First-principles data

According to PET-OMat-S (machine-learned potential), the (11-20) surface of Au3Ag3In2 (P3m1) (4.4 Å film) has a specific surface energy of 0.6 J m⁻².
At the HISS level, a monoclinic Mg2CdO3(010) slab (Cc) (15.1 Å film) (remark: doubtful: it includes the strain energy of another functional's geometry) shows a specific surface energy of 1.2 J m⁻².
At the SCAN+rVV10 level, W9Tl2Si16 (P1) (close pair) (remark: doubtful: it includes the strain energy of another functional's geometry) shows an E(pair) − E(isolated defects) of -0.402 eV.
At the HSE06 level, wolframite-type scandium tantalate shows an optical transition energy (median) of 10.05 eV.
According to BLYP, a rhombohedral ordered Sn0.25Ge0.75(11-20) slab (R-3) (15.5 Å film) has a vacuum work function of 4.2 eV.
According to HSE12s, a monoclinic SnGe4Si(010) slab (Cm) (4.1 Å film, hydrogen-capped) has a VBM depth below vacuum of 5.3 eV.
According to PBEsol, the neutral point defect V_Mg in tetragonal MgScCo4B4 (P4/mmm) (40-atom cell, from the pure elements) has a formation energy of 2.7 eV.
As measured, undoped GaSe (R3m) has a band gap of 2.0 eV. According to r²SCAN+D3(BJ), the point defect Fe_Se (site 2 of 2) in γ-gallium selenide (R3m) (1 in 14) (remark: doubtful) has a calculated max. energy gap near EF of 0.460 eV and a calculated highest occupied to lowest unoccupied eigenvalue gap of 0.460 eV.
According to r²SCAN+D3(BJ), the point defect Si_Ga (site 2 of 4) in monoclinic In4Ga4SeTe7 (Pm) (1 in 8) has a unit-cell parameter a of 7.147 angstrom, a lattice parameter b of 4.187 angstrom, a lattice parameter c of 17.32 angstrom, an average distance from the dopant site to its 4 nearest neighbors of 2.635 angstrom and a lattice volume change on a per-atom basis of -0.177 %.
At the HSEsol level, a neutral S vacancy (site 3 of 3) in Sc8P3S4 (C2/m) (30-atom cell) shows a N(E) within ~0.4 eV of EF of 0.359 states/eV per atom.
At the r2SCAN level, the (100) surface of BeCdSe2 (Pna21) (13.5 Å film) shows an electron affinity of 3.7 eV.
According to BEEF-vdW, a tetragonal Cs3Ag2Cl3Br2(100) slab (I4/mmm) (10.2 Å film) has a VBM depth below vacuum of 5.3 eV.
At the PBEsol level, a trigonal AgMnSe2(11-20) slab (P-3m1) (3.8 Å film) shows a vacuum work function of 5.1 eV.
According to HISS+SOC, the (11-20) surface of SrCoO6At (P312) (5.2 Å film) has a VBM depth below vacuum of 7.8 eV.
At the SevenNet-l3i5 (machine-learned potential) level, the point defect Se_P (next to 2 Al and 2 In) in monoclinic In4Al2N3P3 (Cm) (1 in 9) shows an energy of substitution of -0.8 eV.
At the PBEsol level, a two-dimensional crystal of strontium hydride iodide shows a VBM depth below vacuum of 6.4 eV.
At the LDA level, trigonal HfZrMoS6 (P312) shows a N(E) within ~0.4 eV of EF of 0.624 states/eV per atom, a Voigt–Reuss–Hill shear modulus of 40.63 GPa, a polycrystalline Young's modulus (Hill) of 98.03 GPa, a highest zone-center phonon frequency of the computed cell of 364.1 cm⁻¹ and a Poisson's ratio (Hill) of 0.206.
According to PBEsol, the (001) surface of InSeO3F (P-1) (6.5 Å film) has an average distance from each atom to its closest neighbor of 1.853 angstrom, a separation of the film's two opposite outermost atomic planes of 5.487 angstrom and a minimum atomic pair distance r_min of 1.720 angstrom.
At the r²SCAN+SOC level, the point defect Hg_Au in tetragonal LaAuGa2Al4 (P4/mmm) (12.5% Hg) (remark: doubtful) shows a N(E) within ~0.4 eV of EF of 0.277 states/eV per atom.
At the PET-OMAD-S (machine-learned potential) level, tetragonal Ta8Rh2GaSn (P422) shows a Voigt–Reuss–Hill shear modulus of 65.85 GPa, a polycrystalline Young's modulus (Hill) of 178.0 GPa, a highest zone-center phonon frequency of the computed cell of 315.9 cm⁻¹, a Poisson's ratio (Hill) of 0.351, a longitudinal wave velocity of the polycrystalline aggregate of 4.402 km/s and a vt (polycrystal) of 2.108 km/s.
According to LDA, Ta substituting for V in VAgGa (P4/nmm) (1 in 8) has a N(E) within ~0.4 eV of EF of 0.515 states/eV per atom.
At the PBEsol level, the point defect Li_Ir in cubic Cr3Ir (Pm-3n) (1 in 8) shows an energy of substitution of 1.9 eV.
At the rev-vdW-DF2 level, a tetragonal LaSc5Al4(101) slab (P4/mmm) (13.2 Å film) (remark: doubtful: it includes the strain energy of another functional's geometry) shows a specific surface energy of 1.5 J m⁻².
According to r2SCAN, a tetragonal LaIrGe2Si(100) slab (I4mm) (8.8 Å film) has an average distance from each atom to its closest neighbor of 2.549 angstrom, a separation of the film's two opposite outermost atomic planes of 6.960 angstrom and a minimum atomic pair distance r_min of 2.317 angstrom.